| Compound | Space group | Case | Method | Remark | Result | experiment |
|---|---|---|---|---|---|---|
| Ru4TaTi | F-43m | - | MACE-MPA-0 (machine-learned potential) | - | V/N 15.4 Å3/atom | - |
| GaAl3P4 | Cm | +2.4% uniaxial strain parallel to [010] | DFT (PBEsol) | without LO-TO splitting | maximum zone-center phonon frequency (no LO-TO splitting) 428 cm^-1 | - |
| low quartz (silicon(IV) oxide) | - | - | optB88-vdW | doubtful | directional harmonic mean hole mass ⟨1/mh*⟩⁻¹ 3.382 m_0 | - |
| kalsilite (KAlSiO4) | P63 | +2% biaxial strain in the (0001) plane | DFT (PBEsol) | - | perpendicular strain ε⊥ along the (0001) normal -0.572 % | - |
| sodium metaantimonate (NaSbO3) | P4/mbm | - | r2SCAN meta-GGA | doubtful: it includes the strain energy of another functional's geometry | formation enthalpy -1.78 eV per atom | - |
| tetragonal barium tin tetrafluoride | - | under biaxial strain of -2.4% in the (001) plane | HSE06 hybrid DFT | - | calculated direct band gap 4.596 eV | - |
| copper (Cu) | - | - | revTPSS | - | V/N 11.3 Å3/atom | volume = 11.49 Å³/atom (180 K, diffraction) |
| Sc2Ge2S5 | - | sheet | vdW-DF | - | valence band maximum below the vacuum level 6.20 eV | - |